- Pb₃(B₃O₇)(NO₃) (Pnma, no. 62): BLYP (remark: it relaxed far from the starting structure) atomic volume 15 A^3/atom; vs observed: volume 13.46 Å³/atom (293 K, diffraction)
- HfRh₃ (Pm3̄m, no. 221): optB86b-vdW atomic volume 15 A^3/atom; vs observed: volume 14.96 Å³/atom (diffraction)
- molybdenum sesquisulfide (P2₁/m, no. 11): HSEsol atomic volume 16 A^3/atom; vs observed: volume 16.48 Å³/atom (diffraction)
- PrLuSe3 (Cmcm): r²SCAN atomic volume 26 A^3/atom; vs observed: volume 25.67 Å³/atom (193 K, diffraction)
- eskolaite (chromia): BEEF-vdW atomic volume 10 A^3/atom; vs observed: volume 9.62 Å³/atom (diffraction)
- orthorhombic lanthanum gallate (Pnma, no. 62): HSE atomic volume 12 A^3/atom; vs observed: volume 11.78 Å³/atom (diffraction)
- uranium diarsenide (P4/nmm, no. 129): r2SCANh atomic volume 22 A^3/atom; vs observed: volume 21.15 Å³/atom (diffraction)
- face-centered cubic strontium: r²SCAN atomic volume 57 A^3/atom; vs observed: volume 56.32 Å³/atom (diffraction)